Calculated properties

r²SCAN gives GaAlB2P4 in Pm a formation energy from the elements of -0.3 eV atom⁻¹. r²SCAN+D4 gives NiAs-type magnesium sulphide a Γ-point frequency of the computational cell's topmost phonon branch of 420.9 cm⁻¹. LDA gives CV2 in P-3m1 an average DOS within approximately ±0.2 eV of the Fermi level of 0.563 states/eV per atom. r²SCAN predicts that Cd3Zn2Sn in P4/mmm has an average DOS within approximately ±0.4 eV of the Fermi level of 0.327 states/eV per atom and a Γ-point frequency of the computational cell's topmost phonon branch of 133.8 cm⁻¹. HSE06 gives HgZnSeS in Cc a shortest center-to-vertex distance in the Hg coordination polyhedron of 2.568 Å and a distance from Hg to its farthest first-shell neighbor of 2.659 Å. SevenNet-0 (machine-learned potential) predicts that La₂AsS in P4/mmm has a compression modulus of 74 GPa. GGA-PBEsol gives hcp Au in P63/mmc (started as hcp) a volume of 17 A^3/atom. When it is measured, the volume is 17.77 Å³/atom (diffraction). optB88-vdW predicts that InBr in Fm-3m (remark: without LO-TO splitting) has a highest optical phonon frequency at Γ of 64 cm⁻¹. MACE-MPA-0 (machine-learned potential) gives RbKLi₂Se₂ in P4mm a lowest optical-branch frequency at the BZ center (negative for an imaginary mode) of 76.41 cm⁻¹. r²SCAN+D4 predicts that CuC₄N₃ in Ima2 (remark: doubtful: it includes the strain energy of another functional's geometry) has a formation energy from the elements of 0.4 eV atom⁻¹. HSE06 predicts that Cs₃AuIBr in Imm2 has a Γ-point frequency of the computational cell's topmost phonon branch of 74.20 cm⁻¹ and a ΔE_mix vs. Immm Cs₃AuI₂ and Immm Cs₃AuBr₂ of 3.358 meV/atom. HSE06 gives Pb₅SSe₄ in R3m (on the lattice of Hg5SSe4) a computed E_g of 0.5 eV. MACE-MPA-0 (machine-learned potential) gives Zn₅TeSe₄ in Immm a formation energy from the elements of -0.4 eV atom⁻¹. r²SCAN gives BaBiAs in P2₁/m (remark: doubtful) an average DOS within approximately ±0.2 eV of the Fermi level of 0.331 states/eV per atom. GGA-PBEsol gives PtZn₂Al in Pmmn an average DOS within approximately ±0.2 eV of the Fermi level of 0.273 states/eV per atom, a G_H of 46.03 GPa, a modulus of elasticity (Hill average) of 124.9 GPa, a Poisson's ratio (Hill) of 0.357, a speed of sound (longitudinal, polycrystalline) of 4.456 km/s and a shear sound speed (polycrystalline) of 2.104 km/s. PBEsol+DMFT predicts that Au2AgNiIn2 in C2 has a computed E_g of 0.0 eV.